DFT results

Task: estimate the HSE06@PBE result for fluorite CdF2.
Answer: calculated minimum direct energy gap 5.615 eV
As measured, it has a smallest direct gap of 8.7 eV.

Task: estimate the vdW-DF-cx result for AlIn2GaO6 (space group R3).
Answer: m_h* (harmonic average over directions) 1.678 m₀

Q: What does GFN1-xTB (tight binding) give for Ti4C3N (space group Pm-3m)?
A: The lowest optical phonon frequency at Γ (imaginary shown as negative) is 226.9 cm⁻¹.

Q: What does SevenNet-0 (machine-learned potential) give for LuScO3 (space group P3m1)?
A: The cell volume per atom is 12.0 Å³ per atom.

Q: What does DFT-PBEsol give for stishovite (SiO2) (space group P42/mnm) (+3% uniaxial strain along [110])?
A: The lowest optical phonon frequency at Γ (imaginary shown as negative) is 222.3 cm⁻¹ and the average high-frequency dielectric constant is 3.486.
In experiments on unstrained SiO2 (α-quartz, P3121), the electronic permittivity is 2.4.

Task: estimate the DFT-PBEsol result for Si2GeO6 (space group C222) (+1.5% biaxial strain in the (100) plane).
Answer: cell volume per atom 15.1 Å³ per atom

Task: estimate the DFT-PBE result for Co5Ag6Ir (space group P3m1).
Answer: E_f 0.30 eV atom⁻¹

Task: estimate the DFT-PBE result for Cd2Nb2O7 (space group Fd-3m) (remark: doubtful: it includes the strain energy of another functional's geometry).
Answer: E_f -2.12 eV atom⁻¹

Task: estimate the r2SCAN+rVV10 result for CdSiSeTe2 (space group R3m) (remark: doubtful: it includes the strain energy of another functional's geometry).
Answer: E_f -0.10 eV atom⁻¹

Task: estimate the DFT (r2SCAN) result for HfNb3N4 (space group C2/m).
Answer: average DOS within approximately ±0.4 eV of the Fermi level 0.292 states/eV per atom and relative energy vs. Imm2 ordering -4.617 meV/atom

Q: What does HSE06@PBE give for AlTaN2O (space group C2/m)?
A: The calculated band gap E_g is 2.65 eV.

Task: estimate the DFT (r2SCAN) result for GaAlAs2 (space group P3m1).
Answer: E_f -0.54 eV atom⁻¹

Task: estimate the DFT-PBE result for CdIn2SiO6 (space group P4/mmm).
Answer: c 7.873 Å, D_calc 6.319 g/cm^3 and mean nearest-neighbour distance 2.028 Å

Task: estimate the PBE+D3(BJ) result for PrBiS2Cl2 (space group P4mm).
Answer: E_f -1.46 eV atom⁻¹

Q: What does WC give for Li8SnO6 (space group R-3) (at 9 GPa) (remark: doubtful)?
A: The m_h* (harmonic average over directions) is 1.361 m₀.

Task: estimate the DFT-PBEsol result for matlockite (PbFCl) (P = 4 GPa).
Answer: cell volume per atom 19.4 Å³ per atom
Experiment gives PbFCl (P4/nmm) at ambient pressure a volume of 20.32 Å³/atom (diffraction).